r²SCAN run on hexagonal Sc2Y (P6/mmm, no. 191) finished: formation energy from the elements = 0.1 eV/atom
HSE06 run on tetragonal CdAg2TiS4 (I-4, no. 82), in the unit cell of MgAg2TiS4 finished: calculated Eg^dir = 2.540 eV
PBEsol run on hexagonal ZrNiCuAl (P-6m2, no. 187) finished: incompressibility = 151 GPa
HSE06 run on tetragonal SrLu2S2H4 (I4/mmm, no. 139) finished: calculated Eg^dir = 2.758 eV
PBEsol run on trigonal CaNi4S2O6 (P-3m1, no. 164) (remark: doubtful) finished: D_calc = 4.575 g/cc, mean bond length at the S site for 3-fold coordination = 2.236 angstrom
SevenNet-0 (machine-learned potential) run on cubic TiNbV4 (F-43m, no. 216) finished: frequency of the lowest Γ-point optical mode (negative values denote imaginary frequencies) = 91.47 1/cm
PBEsol+DMFT run on hexagonal Ni3N (P-6m2, no. 187) finished: largest screened d-shell local moment in the paramagnetic phase = 0.498 μB, largest instantaneous d-electron local moment = 1.125 μB, effective mass enhancement = 2.679
PBEsol run on tetragonal PdAgAl2 (P4/mmm, no. 123) (remark: without LO-TO splitting) finished: highest optical phonon frequency at Γ = 307 1/cm
SevenNet-0 (machine-learned potential) run on hexagonal Sr2AuGa3 (P-6m2, no. 187) finished: C44 = 9.42 GPa, Voigt-Reuss-Hill Poisson ratio ν_VRH = 0.365, vL (polycrystal) = 2.663 km s⁻¹, transverse sound velocity vt of the polycrystalline aggregate = 1.227 km s⁻¹, Debye temperature from elastic wave velocities = 138.1 K
PBEsol run on hexagonal Fe3Sn, ε_biax = +2.4% in the (0001) plane, all other strains zero finished: net spin moment = 1.7 μ_B/atom; vs measured: Fe3Sn (P63/mmc): net moment 1.7 μB/atom (at 2 K, by SQUID magnetometry, on a single crystal)
r²SCAN+rVV10 run on monoclinic MgWSe4 (C2/c, no. 15) finished: formation energy from the elements = -0.5 eV/atom
BEEF-vdW run on hexagonal Hf2Se (P63/mmc, no. 194) finished: density of states N(E) averaged over approximately EF ± 0.2 eV = 0.382 states/eV per atom
r²SCAN run on Ge3Si2C (P3m1), +0.8% biaxial strain in the (11-20) plane finished: cell length a = 3.736 angstrom, unit-cell edge length c = 9.185 angstrom, D_calc = 4.305 g/cc, average distance from each atom to its closest neighbor = 2.167 angstrom, minimum first-shell distance around Ge = 2.229 angstrom, longest Ge–neighbour distance in the first coordination sphere = 2.448 angstrom
r²SCAN run on half-Heusler TiIrAs (F-43m) finished: mean atomic volume = 17 Å³/atom
PET-OMat-S (machine-learned potential) run on tetragonal Hf2TiRh (P4/mmm, no. 123) finished: VRH shear modulus G = 47.03 GPa, Hill-averaged Young's modulus = 126.1 GPa, C11 = 182.8 GPa, C12 = 115.9 GPa, C13 = 107.1 GPa, C33 = 163.8 GPa
PET-OMAD-S (machine-learned potential) run on BeAg2SiS4 (I-4) finished: mean atomic volume = 19 Å³/atom
rVV10 run on monoclinic ZrHfSe4 (C2/m, no. 12) finished: frequency of the lowest Γ-point optical mode (negative values denote imaginary frequencies) = 53.80 1/cm
r²SCAN run on orthorhombic Mn2Fe2HfZrSi4 (C222, no. 21), [010]–[001] shear strain: +5.4% (remark: without LO-TO splitting) finished: highest optical phonon frequency at Γ = 514 1/cm
r²SCAN run on Ti2CuGe (P4/mmm), -1% biaxial strain in the (001) plane finished: mean atomic volume = 15 Å³/atom
PET-MAD-S 1.6+D3(BJ) (machine-learned potential) run on cubic FrCsPb2F6 (Fm-3m, no. 225) finished: mean atomic volume = 22 Å³/atom
PET-MAD-S 1.6 (machine-learned potential) run on tetragonal Li2O (P42/mnm, no. 136), under uniaxial strain of +0.75% in the [100] direction finished: mean atomic volume = 9 Å³/atom; vs measured: unstrained Li2O (Fm-3m): volume 8.22 Å³/atom (diffraction)
PBEsol run on tetragonal ZnIn2 (I4/mcm, no. 140) finished: calculated band-gap energy = 0.0 eV
WC+SOC run on tetragonal Ba2Y2LiAg3 (I4mm, no. 107), under uniaxial strain of -1% in the [001] direction finished: density of states N(E) averaged over approximately EF ± 0.2 eV = 0.919 states/eV per atom
BLYP run on trigonal NaScCdCl6 (P3, no. 143) finished: frequency of the lowest Γ-point optical mode (negative values denote imaginary frequencies) = -41.98 1/cm